PBE0 gives WZ GaAs (at 0.5 GPa) a calculated minimum direct band gap of 1.499 eV. Experiment gives GaAs (F-43m) at ambient pressure a band gap of 1.42 eV (300 K, bulk).
HSE06@PBE predicts that Zr2GeSiO8 (space group I-4) (-2% biaxial strain in the (100) plane) has a calculated minimum direct band gap of 6.199 eV.
hybrid DFT (HSE06) gives Hf2TiSiO8 (space group I-4m2) a calculated minimum direct band gap of 5.595 eV.
GFN1-xTB (tight binding) gives Si5GeN8 (space group Pm) (+3% biaxial strain in the (001) plane, other dimensions held) a calculated minimum direct band gap of 3.436 eV.
PW91 predicts that In2AlGaN4 (space group Cm) has a calculated minimum direct band gap of 0.878 eV.
GW (G₀W₀@PBE) predicts that cubic SrTiO3 (space group Pm-3m) (-2% biaxial strain in the (111) plane) has a calculated minimum direct band gap of 3.619 eV. Measurements on unstrained SrTiO3 (perovskite, Pm-3m) find a smallest direct gap of 3.75 eV (ellipsometry).
DFT (r2SCAN) gives a sheet of CaCl2 a calculated minimum direct band gap of 6.681 eV.
HSE06+D3(BJ) gives cubic Li₃Bi a calculated minimum direct band gap of 1.598 eV.
GLLB-SC predicts that YScGaN₃ (space group Imm2, orthorhombic) (at 10 GPa) has a calculated minimum direct band gap of 3.027 eV.
hybrid DFT (HSE06) gives CaCdZnO₃ (space group P3m1, trigonal) a calculated minimum direct band gap of 2.009 eV.
DFT (r2SCAN) predicts that RbInTe₂ (space group I4/mcm, tetragonal) has a calculated minimum direct band gap of 1.719 eV.
HSE06@PBE predicts that beta-Y₂Si₂O₇ (space group C2/m, monoclinic) (-3% biaxial strain in the (100) plane, other dimensions held) has a calculated minimum direct band gap of 6.739 eV.